Simulation summary

Within PET-OMat-S+D3(BJ) (machine-learned potential), BiAsSe2Te [R-3m] (remark: without LO-TO splitting) is found to have a top optical phonon of 205 cm⁻¹.
Within PET-MAD-S 1.6+D3(BJ) (machine-learned potential), C₂H₆O₆ [P2₁/c] (pressurized to 3 GPa) (remark: without LO-TO splitting) is found to have a top optical phonon of 3140 cm⁻¹. Experimentally, C2H6O6 (P21/c) at ambient pressure has a highest zone-centre phonon of 3498 cm⁻¹ (295 K, polarized infrared reflectance).
RuRh₃Al₄ [P4/mmm] was studied in LDA (remark: without LO-TO splitting), where its top optical phonon equals 423 cm⁻¹.
Within PBEsol, Hf₄Si₂CO [P-3m1] (remark: without LO-TO splitting) is found to have a top optical phonon of 616 cm⁻¹.
Within PBEsol, Ga₆PSb₅ [Pmmm] (remark: without LO-TO splitting) is found to have a top optical phonon of 148 cm⁻¹.
La₄PdCuZn₂ [P-6m2] was studied in r2SCAN+D3(BJ) (remark: without LO-TO splitting), where its top optical phonon equals 198 cm⁻¹.
Au3SO4F [P-43m] was studied in PBEsol (remark: without LO-TO splitting), where its top optical phonon equals 925 cm⁻¹.
Nb5Ru [P4/mmm] was studied in MACE-MPA-0 (machine-learned potential) (remark: without LO-TO splitting), where its top optical phonon equals 241 cm⁻¹.
Cu₅PO₄Te [P4/nmm] was studied in r2SCAN+D4 (remark: without LO-TO splitting), where its top optical phonon equals 1021 cm⁻¹.
Within PBEsol, Y3AlO6 [R3] (remark: without LO-TO splitting) is found to have a top optical phonon of 642 cm⁻¹.
Within r2SCAN, LuGeSi [Cmcm] (remark: without LO-TO splitting) is found to have a top optical phonon of 435 cm⁻¹.
Within PET-MAD-S 1.6 (machine-learned potential), MgZrCd [P4/nmm] (remark: doubtful: it relaxed to a cell whose proportions differ from the given one's by over 8%; without LO-TO splitting) is found to have a top optical phonon of 230 cm⁻¹.